Simulation summary

DD-RSH-CAM predicts that ramsdellite TiO2 (space group Pnma) (+2.4% biaxial strain in the (100) plane, other dimensions held) has a calculated smallest direct gap of 5.268 eV. Measurements on unstrained TiO2 (anatase, I41/amd) find a smallest direct gap of 3.98 eV (experiment quoted from earlier work).
BEEF-vdW predicts that alpha′-Ag3In (space group Pm-3m, cubic) (ε_[111] = +0.5%, uniaxial) (remark: doubtful: the k-mesh, or the interpolation on it, may be too coarse; without LO-TO splitting) has a top optical phonon of 134 cm-1.
DFT (LDA) predicts that hexagonal intermetallic Ti6InBi (space group P-6m2, hexagonal) has an energy of formation of -0.20 eV/atom.
DFT (LDA) gives rhombohedral BaAs2Te4 (space group R-3m, rhombohedral) an energy of formation of -0.42 eV/atom.
AM05 predicts that trigonal intermetallic CaMgAu2In2 (space group P-3m1, trigonal) (at the lattice parameters of SrMgAu2In2) has a density of states within about 0.2 eV of the Fermi level of 0.381 states/eV per atom.
AM05 gives triclinic ordered CsBeBr1.5Cl1.5 (space group P1, triclinic) a mean electron mass of 0.38 m_e.
hybrid DFT (HSE06) gives rhombohedral ordered Na0.5Cs0.5CaCl3 (space group R3, rhombohedral) a calculated band gap of 6.56 eV.
hybrid DFT (HSE06) gives trigonal barium iron oxide (BaFe2O6) (space group P-31m, trigonal) (remark: not the ground state) a calculated band gap of 2.20 eV.
DFT (r2SCAN) gives rutile iridium dioxide (ε_[100] = -1%, uniaxial) an electron-phonon coupling constant λ of 0.166 and an electrons' mean free path at 300 K of 15.58 nm.
PET-OMat-S (machine-learned potential) gives Ca2RhNiZn (space group Imm2) (at 9 GPa) a lowest optical phonon at the zone centre (negative if imaginary) of 117.7 cm⁻¹.
PET-OMat-S (machine-learned potential) predicts that trigonal ordered Si0.5Sn0.5 (space group P3m1, trigonal) (remark: without LO-TO splitting) has a top optical phonon of 336 cm-1.
DFT-PBEsol predicts that orthorhombic barium zincate (BaZnO2) (space group Cmcm, orthorhombic) (remark: without LO-TO splitting) has a top optical phonon of 632 cm-1.
DFT (r2SCAN) gives tetragonal Al2BAs3 (space group I-4m2, tetragonal) a volume of 19.7 Å³/atom.
WC predicts that tetragonal titanium cobalt silicide (Ti4CoSi) (space group I422, tetragonal) (remark: doubtful: it includes the strain energy of another functional's geometry) has an energy of formation of -0.46 eV/atom.
DFT (LDA) gives wurtzite ZnS (space group P63mc) (+2.4% uniaxial strain along [11-20], other dimensions held) a calculated band gap of 1.83 eV. In the lab, unstrained ZnS (2H, P63mc) shows a band gap of 3.91 eV (2 K, gap at Gamma).
DFT (r2SCAN) predicts that monoclinic magnesium cadmium beryllium sulfide (MgCd2BeS4) (space group Pm, monoclinic) has a static permittivity of 8.6.
DFT-PBEsol gives trigonal MgGeTeO6 (space group P312, trigonal) (remark: without LO-TO splitting) a top optical phonon of 685 cm-1.
hybrid DFT (HSE06) predicts that Ag2AuZn3 (space group R-3m) has a calculated band gap of 0.00 eV.
hybrid DFT (HSE06) predicts that tetragonal intermetallic TaRhCoZn (space group I-4m2, tetragonal) (at 20 GPa) has a lowest optical phonon at the zone centre (negative if imaginary) of 170.2 cm⁻¹.
DFT (r2SCAN) predicts that rhombohedral ordered In0.5Al0.5As0.75P0.25 (space group R3m, rhombohedral) (remark: without LO-TO splitting) has a top optical phonon of 373 cm-1.
r2SCAN50 gives RbTaSCl4 (space group C2) (+2% biaxial strain in the (010) plane) a calculated band gap of 6.21 eV.
DFT-PBEsol predicts that tetragonal ordered Ga0.5Al0.5P (space group I-42d, tetragonal) has a volume of 20.3 Å³/atom.
TASK gives In2GaP2As (space group Cm) (on the lattice of In2GaP2Sb) a calculated smallest direct gap of 0.983 eV.
DFT-PBEsol predicts that SrCu (space group R-3m) (-1% uniaxial strain along [0001]) has a volume of 29.6 Å³/atom.